First-principles data

the study of doping limits (r2SCAN, against HSE06's band edges) gives Ca2OSe (space group Pmmm, #47) a p-type doping limit above the valence-band top of -0.80 eV and a n-type doping limit below the conduction-band bottom of -0.85 eV. r2SCAN+U predicts that GaTi3O8 (space group C2/m) has a shear modulus of 99 GPa and a Young's modulus of 258 GPa. r2SCAN+rVV10 gives Cs2Ba2SrO4 (space group R-3m, #166) a density of 5.51 g/cm³, an energy above competing phases of 26 meV/atom and a cohesive energy of 4.46 eV/atom. r2SCAN gives Sr3Hf2O7 (space group Ccce, #68) a volume of 14.6 Å³ per atom. PBEsol gives CsCr6Te8 (space group P-3, #147) (remark: the magnetic order is undecided) a net magnetic moment of 0.00 μB per atom. r2SCAN predicts that Ni5Zn3Ga2 (space group R-3m, #166) has a bulk modulus of 173 GPa. RPBE predicts that a (001) slab of TaW2Pt (space group P4/nmm, #129) (remark: on (001), next to Pt) has a barrier to splitting gaseous H2O in RPBE of 0.60 eV, a barrier to splitting adsorbed H2O in RPBE of 0.78 eV, a transition-state energy for splitting H2O in RPBE of 0.60 eV and an energy of H2O's fragments side by side in RPBE of -0.13 eV. r2SCAN predicts that a (103) slab of Rh2InGa (space group P4/mmm, #123) has a surface energy of 1.42 J/m². r2SCAN+rVV10 gives V7CH3Se14 (space group P3, #143) a density of 4.85 g/cm³, an energy above competing phases of 43 meV/atom, a cohesive energy of 4.20 eV/atom and a states at Fermi level of 0.26 per eV per atom. r2SCAN predicts that La3CdP3Te (space group R3m) has a density of 5.34 g/cm³, an energy above competing phases of 34 meV/atom and a cohesive energy of 4.64 eV/atom. the Bethe-Salpeter equation (on r2SCAN's bands, from HSE06's gap) gives Tl3VO4 (space group P6_3, #173) (gap: HSE06) a photon energy of the first bright exciton (counted from HSE06's gap) of 3.07 eV. r2SCAN gives the (10-10) surface of Ta4GeC3 (space group P63/mmc) a surface energy of 2.11 J/m². r2SCAN gives AgO (space group P2_1/c, #14) a volume of 13.5 Å³ per atom. Measurements on it find a volume of 13.25 Å³/atom (diffraction). r2SCAN+rVV10 gives the (0001) surface of Ag2Cu2Te3I2 (space group P-3m1) a surface energy of 0.14 J/m². r2SCAN predicts that Hf3Ni2Ge3 (space group Cmcm) has a bulk modulus of 167 GPa. HSE06 predicts that MgZnBe2Se4 (space group Pc, #7) has a calculated band gap of 3.75 eV. the study of a defect (r2SCAN, against HSE06's band edges) predicts that an oxygen monovacancy (V_{O}) in Y2Zr2O7 (space group Fd-3m, #227) has a mid-gap formation energy of an O vacancy at the oxygen-poor limit of -2.93 eV. PBEsol predicts that MgPdPtPb (space group Cmcm) has a density of 12.21 g/cm³, an energy above competing phases of 81 meV/atom and a states at Fermi level of 0.34 per eV per atom. r2SCAN+rVV10 predicts that Pd2Nb5W2N6 (space group R3m) has a volume of 11.6 Å³ per atom. PBEsol gives Y11Ga20TiO48 (space group F222, #22) (remark: the magnetic order is undecided) a largest atomic moment of 0.73 μB, a magnetisation of 0.01 T and a lead of parallel spins over the best other order of 0.0 meV per magnetic atom. learned potential, on a structure that it relaxed and DFT didn't predicts that a (100) slab of NiO2 (space group Fd-3m, #227) (slab: large) has an adsorption energy of OH by a learned potential, on a structure that it relaxed and DFT didn't of 0.78 eV. HSE06 gives K7BaSbTe3 (space group Immm, #71) a calculated least direct gap of 1.61 eV and a calculated band gap with spin-orbit coupling of 1.52 eV. r2SCAN+D4 predicts that Li3Ag14HBr18 (space group P31m, #157) has a net magnetic moment of 0.00 μB per atom. r2SCAN gives Cd2SiO4 (space group Pnma) a density of 5.75 g/cm³, an energy above competing phases of -10 meV/atom and a cohesive energy of 4.67 eV/atom. HSE06 gives SrIrO4 (space group Pnma, #62) a calculated least direct gap of 1.39 eV. r2SCAN+rVV10 gives a (0001) slab of CsXe34I (space group P-6m2, #187) a surface energy of 0.12 J/m². r2SCAN gives a (001) slab of TaGaAl2 (space group I4/mmm, #139) a surface energy of 1.99 J/m². r2SCAN gives a (10-1) slab of Y4SiTe3 (space group P2/c, #13) an adsorption energy of whole NH3 in r2SCAN of -1.05 eV. r2SCAN+rVV10 gives Na2Ba(O2)(SO4) (space group Cmc2_1, #36) a hole self-trapping energy of 1.09 eV and a depth of the self-trapped hole's level of 2.47 eV. r2SCAN predicts that CoGe2Si2 (space group P4bm, #100) has a density of 5.83 g/cm³, a cohesive energy of 4.33 eV/atom and a states at Fermi level of 0.123 per eV per atom. r2SCAN+U+rVV10 predicts that a (001) slab of V2W2O11 (space group C2/m, #12) has an ionization potential of 8.43 eV. r2SCAN+U ΔSCF, scaled to measurement predicts that LiGdSi2N4 (space group Pc) has an estimated energy of Ce³⁺'s lowest 4f-5d absorption of 3.03 eV.